Task: estimate the GGA-PBEsol result for WMo₂C₃ (P6̄m2) (at 9 GPa).
Answer: change in volume -2.217 %

Task: estimate the GGA-PBE result for Y₂HfGeO₇ (Cm).
Answer: calculated band gap 4.36 eV

Q: What does GGA-PBE give for Sc3InN4 (R-3m) (-0.75% uniaxial strain along [1-100])?
A: The volume is 11.8 Å³ per atom.

Task: estimate the GGA-PBEsol result for In₂Al₅As₇ (I4̄m2) (biaxial ε∥ = +3%, (110) plane).
Answer: strain normal to the (110) plane -3.216 %

Task: estimate the MACE-MPA-0 (machine-learned potential) result for WMoIrPt (Pmm2).
Answer: bulk modulus 326 GPa

Task: estimate the GGA-PBEsol result for In3GaS4 (I422).
Answer: formation energy -0.40 eV per atom

Task: estimate the EAM (force field) result for Cu.
Answer: bulk modulus 138 GPa
Experiment gives Cu (Fm-3m) a bulk modulus of 137 GPa.

Q: What does HSE give for ordered Cd₀.₅Zn₀.₅S₀.₅Se₀.₅ (R3m)?
A: The calculated smallest direct gap is 2.383 eV.
Experimentally, Cd0.5Zn0.5S0.5Se0.5 (wurtzite, P63mc) has a band gap of 2.43 eV (film, 300 K, optical transmission).

Task: estimate the optB88-vdW result for YTaSe₂Te₂ (P6̄m2).
Answer: density of states within about 0.4 eV of the Fermi level 0.853 states/eV per atom

Q: What does GGA-PBE give for SnZnO2 (P3m1) (remark: doubtful)?
A: The hole mass (harmonic mean over directions) is 0.745 m_e.

Q: What does DFT-LDA give for a freestanding sheet of FeCl₃?
A: The net magnetic moment is 0.00 μB per atom.

Q: What does DFT-LDA give for In2GaAlSb4 (Pmm2) (+2% uniaxial strain along [010], other dimensions held)?
A: The uniaxial stress, positive in tension is 1.597 GPa.